At the AFQMC level, zinc-blende SrO (F-43m) shows an average volume per atom of 21.7 Å^3/atom. In the lab, SrO (Fm-3m) shows a volume of 17.01 Å³/atom (diffraction).
At the DFT (PBEsol) level, orthorhombic BaSi2 (Pnma) (-3% uniaxial strain along [010], other dimensions held) shows a calculated minimum vertical band gap of 0.695 eV. In experiments on BaSi2 (Pnma), the smallest direct gap is 1.39 eV (film, 500 nm, 295 K, direct absorption edge from photocurrent spectrum).
According to GW (G0W0 from HSE06), WCd<sub>2</sub>MgO<sub>6</sub> (R3, rhombohedral) (shear strain of +3% between the [0001] and [11-20] directions) has a calculated VBM–CBM gap of 4.22 eV.
According to r2SCAN meta-GGA, Co2AlSi2 (P-3m1) (+1% biaxial strain in the (0001) plane) has an average volume per atom of 12.2 Å^3/atom.
At the DFT (PBEsol) level, Mg<sub>4</sub>Te<sub>3</sub>Se (Amm2, orthorhombic) shows an average volume per atom of 32.8 Å^3/atom.
At the SevenNet-l3i5 (machine-learned potential) level, In<sub>2</sub>Sc<sub>4</sub>Y<sub>2</sub>PN (I4/mmm, tetragonal) shows an average volume per atom of 22.0 Å^3/atom.
According to r2SCAN meta-GGA, H<sub>2</sub>MgO<sub>2</sub> (Cm, monoclinic) has a mean Mg–neighbor distance (6 nearest neighbors) of 2.110 angstrom.
According to EAM (force field), NiCuAg<sub>8</sub> (Cmmm, orthorhombic) (ε<sub>biax</sub> = -3% in the (001) plane) has a lowest zone-center optical phonon frequency (negative if imaginary) of 64.42 cm-1.
According to PET-MAD-S 1.6 (machine-learned potential), Pd<sub>3</sub>AuW<sub>2</sub> (Pmm2, orthorhombic) has a lowest zone-center optical phonon frequency (negative if imaginary) of 62.02 cm-1.
According to HSE06 hybrid DFT, NbTaMg<sub>4</sub>N<sub>6</sub> (Cm, monoclinic) has a calculated VBM–CBM gap of 3.84 eV.
According to optB88-vdW, ZnInAs<sub>2</sub> (P2/m, monoclinic) (at the lattice parameters of InAuAs<sub>2</sub>) has a density of electronic states g(E) within roughly 0.2 eV on either side of the Fermi level of 0.486 states/eV per atom and a mean Fermi speed of 6.561 10⁵ m/s.
At the DFT (PBEsol) level, Sn4CdSe5 (I4) (on the lattice of Sn4GeSe5) shows an average nearest-neighbor distance of 2.879 angstrom and a mean distance d<sub>avg</sub> of the 5 nearest atoms from the Cd site of 2.864 angstrom.
At the DFT (PBEsol) level, SrSb3 (C2/m) shows a formation energy of -0.43 eV/atom.
According to DFT-LDA, A15 GaMo<sub>3</sub> has a density of electronic states g(E) within roughly 0.4 eV on either side of the Fermi level of 0.419 states/eV per atom.
At the DFT-LDA level, Cs (R-3m) shows a density of electronic states g(E) within roughly 0.2 eV on either side of the Fermi level of 1.278 states/eV per atom and a mean Fermi speed of 5.042 10⁵ m/s.
According to DFT (PBEsol), Rh<sub>4</sub>Zr<sub>4</sub>AsP<sub>3</sub> (P-43m, cubic) has a total (electronic + ionic) dielectric constant of 22.1.
According to HSE06 hybrid DFT, In<sub>2</sub>YNaCl<sub>6</sub> (R3, rhombohedral) (at the lattice parameters of NaScIn<sub>2</sub>Cl<sub>6</sub>) has a calculated VBM–CBM gap of 4.49 eV.
At the mBJ level, ZnLi<sub>4</sub>N<sub>2</sub> (R-3m, rhombohedral) shows a calculated VBM–CBM gap of 2.15 eV.
According to HSE06 hybrid DFT, TiIn<sub>2</sub>CaO<sub>6</sub> (R3, rhombohedral) (at 9 gigapascals) has a calculated VBM–CBM gap of 4.62 eV.
At the HSE06 hybrid DFT level, AlYO<sub>3</sub> (R-3c, rhombohedral) shows an a-axis lattice constant of 5.253 angstrom, a lattice constant c of 12.62 angstrom, a volumetric mass density of 5.415 g/cm^3, an average nearest-neighbor distance of 1.956 angstrom, a minimum first-shell coordination distance d<sub>min</sub> of Al of 1.887 angstrom and a longest Al bond length in the first coordination shell of 1.887 angstrom. Measurements on AlYO3 (Pnma) find a density of 5.37 g/cm³ (298 K, Ce-activated).
At the DFT-LDA level, AlRuTi<sub>4</sub>N<sub>2</sub> (P-6m2, hexagonal) shows a density of electronic states g(E) within roughly 0.2 eV on either side of the Fermi level of 0.596 states/eV per atom.
According to r2SCAN meta-GGA, GaBNP (Pmc2<sub>1</sub>, orthorhombic) (ε_[100] = -2.4%, uniaxial) has a longest B bond length in the first coordination shell of 1.675 angstrom and a mean transverse strain ε<sub>trans</sub> of 0.394 %.
At the HSE06 hybrid DFT level, Hf3TiC4 (Pm-3m) shows a density of electronic states g(E) within roughly 0.2 eV on either side of the Fermi level of 0.062 states/eV per atom, a polycrystalline shear modulus in the Voigt-Reuss-Hill approximation of 200.4 GPa, a Young's modulus (Voigt–Reuss–Hill average) of 474.3 GPa, an elastic constant C<sub>11</sub> of 530.2 GPa, an elastic constant C<sub>12</sub> of 108.9 GPa and an elastic constant C<sub>44</sub> of 193.9 GPa.
According to r2SCAN meta-GGA, Hg<sub>2</sub>Ag<sub>4</sub>Si<sub>2</sub>Te<sub>5</sub>Se<sub>3</sub> (P1, triclinic) has a bulk modulus K of 31 GPa.